Computed values

BaGa2B2O7 (space group R32)
functional: SevenNet-l3i5 (machine-learned potential)
cell volume per atom: 16.1 Å³/atom
measured: BaGa2B2O7 (Cmcm): volume = 12.36 Å³/atom (diffraction)

Ag2AuSb4 (space group C2/m), -1% biaxial strain in the (001) plane
functional: DFT-r2SCAN
cell volume per atom: 25.0 Å³/atom